First-principles data

Task: estimate the HSE06@PBE result for Rb2PbSnI6 (P4/mmm).
Answer: computed smallest direct gap 1.296 eV

Q: What does HSE03 give for InGa$_{3}$PAs$_{3}$ (Pmm2) (under uniaxial strain of -3% in the [010] direction)?
A: The computed smallest direct gap is 0.772 eV.

Q: What does DFT (PBEsol) give for In2Al2PAs3 (Cm) (-2.4% uniaxial strain along [010])?
A: The computed smallest direct gap is 0.707 eV.

Task: estimate the revPBE result for CuAlO$_{2}$ (R$\bar{3}$m).
Answer: computed smallest direct gap 1.108 eV

Q: What does LAK give for ZnSnS3 (R3c)?
A: The computed smallest direct gap is 1.212 eV.

Q: What does mBJ give for GeSi$_{2}$ (Cm) (under uniaxial strain of +1.5% in the [001] direction)?
A: The computed smallest direct gap is 1.141 eV.

Task: estimate the r²SCAN+rVV10 result for InGaSe$_{2}$ (P3m1) (under uniaxial strain of +3% in the [11$\bar{2}$0] direction).
Answer: computed smallest direct gap 0.497 eV

Q: What does DFT (PBEsol) give for a two-dimensional crystal of BaSb$_{2}$Te$_{4}$?
A: The computed smallest direct gap is 1.199 eV.

Q: What does DFT (PBEsol) give for In$_{2}$GaAlS$_{6}$ (P$\bar{6}$m2) (1 GPa)?
A: The computed smallest direct gap is 0.209 eV.

Q: What does HSE06@PBE give for K$_{3}$Li$_{3}$PAs (R3m) (biaxially strained by +1.6% in the (0001) plane)?
A: The computed smallest direct gap is 1.872 eV.

Q: What does HSE03 give for AuPS$_{4}$ (I$\bar{4}$) (remark: doubtful: the step to a band edge, which was taken from another method's bands, may not hold here)?
A: The computed smallest direct gap is 1.228 eV.

Task: estimate the HSE03 result for CaMg$_{2}$Bi$_{2}$ (P$\bar{3}$m1).
Answer: computed smallest direct gap 0.987 eV

Q: What does r²SCAN+D3(BJ) give for In$_{2}$SeS (R3m)?
A: The computed smallest direct gap is 0.943 eV.

Task: estimate the HSE06@PBE result for CsAgF$_{2}$ (R$\bar{3}$m).
Answer: computed smallest direct gap 3.936 eV

Q: What does HSE06@PBE give for Sr$_{2}$PbSnF$_{8}$ (P4mm)?
A: The computed smallest direct gap is 4.262 eV.

Task: estimate the HSE06@PBE result for β-quartz SiO$_{2}$ (biaxially strained by -2.4% in the (10$\bar{1}$0) plane).
Answer: computed smallest direct gap 7.632 eV
In the lab, unstrained SiO2 (P42/mnm) shows an optical gap of 8.75 eV (single crystal, 290 K, optical absorption threshold).

Task: estimate the PBE0 result for TiSiN$_{2}$O (Cc) (4 GPa).
Answer: computed smallest direct gap 4.771 eV

Q: What does DFT (PBEsol) give for Sn$_{3}$N$_{4}$ (P31c)?
A: The computed smallest direct gap is 0.311 eV.
Experiment gives Sn3N4 (Fd-3m) a band gap of 1.6 eV (powder, soft X-ray absorption and emission spectroscopy).

Q: What does HSEsol give for SiGe (P$\bar{6}$m2) (under uniaxial strain of +1.6% in the [11$\bar{2}$0] direction)?
A: The computed smallest direct gap is 0.563 eV.

Task: estimate the HSE06@PBE result for PbSnBr$_{4}$ (P4/nmm).
Answer: computed smallest direct gap 2.486 eV

Q: What does GW (G₀W₀@LDA) give for B1 NaI (biaxially strained by +0.8% in the (110) plane)?
A: The computed smallest direct gap is 5.614 eV.
In experiments on unstrained NaI (Fm-3m), the band gap is 5.9 eV (at an uncertain temperature).

Q: What does GW (G₀W₀@PBE) give for Pb$_{2}$ZrHfO$_{6}$ (P4mm)?
A: The computed smallest direct gap is 3.294 eV.

Q: What does HSE06 hybrid DFT give for BaAl$_{2}$TiO$_{6}$ (P4/mmm) (at the lattice parameters of BaAl$_{2}$HfO$_{6}$)?
A: The computed smallest direct gap is 1.706 eV.

Task: estimate the HSE06 hybrid DFT result for cubic PbTiO3 (Pm-3m) (started as Pm-3m).
Answer: computed smallest direct gap 2.778 eV